Computed values

Formula & Space group & Method & Remark & Result & experiment \\
\hline
PdSeS & P212121 & optB86b-vdW & - & formation energy -0.27 eV per atom & - \\
Ca(OH)Cl·5H₂O & C2 & r²SCAN+D3 & - & density 2.00 g/cm³ & - \\
Mn2F5 & C2221 & r²SCAN+U & the magnetic order is undecided & magnetic moment 0.00 μB per atom & - \\
AgUF₆ & Ia3̄ & r²SCAN+U & - & density 6.07 g/cm³; energy above competing phases -55 meV/atom & - \\
NaSnC₆ & P1̄ & r²SCAN+rVV10 & - & magnetic moment 0.00 μB per atom & - \\
NaCu2W2Cl9 & P-6 & r²SCAN & - & density 4.26 g/cm³; energy above competing phases 70 meV/atom; cohesive energy 3.60 eV/atom & - \\
copper metasilicate & Pmma & HSE & - & theoretical band gap 4.14 eV & CuSiO3 (dehydrated dioptase, R-3): band gap 3.52 eV (powder, 300 K, UV-VIS reflectance) \\
Cs₂TlI₃ & Cmc2₁ & GGA-PBE & - & formation energy -1.23 eV per atom & - \\
Mn₃AlN & Pm3̄m & r²SCAN & - & volume 12.2 Å³ per atom & - \\
MnPtBe₂ & Fm3̄m & GGA-PBE & - & magnetic moment 0.77 μB per atom & - \\
TlBaO₂Br & C2/m & HSE06 with spin-orbit coupling & - & theoretical band gap 2.79 eV & - \\
ordered Ga₀.₂₅Al₀.₇₅N & Pmn2₁ & HSE & - & volume 10.6 Å³ per atom & - \\
CsRh3Se5 & C2/m & r²SCAN+rVV10 & - & density 6.93 g/cm³; energy above competing phases -5 meV/atom; cohesive energy 4.21 eV/atom & - \\
Eu₂BrClF₂ & P4/nmm & r²SCAN & - & volume 20.5 Å³ per atom & - \\
MnVO₄ & C2/m & r²SCAN+U & - & volume 11.9 Å³ per atom & - \\
RbCuMoS₄ & I4̄ & r²SCAN & - & theoretical band gap 1.36 eV & - \\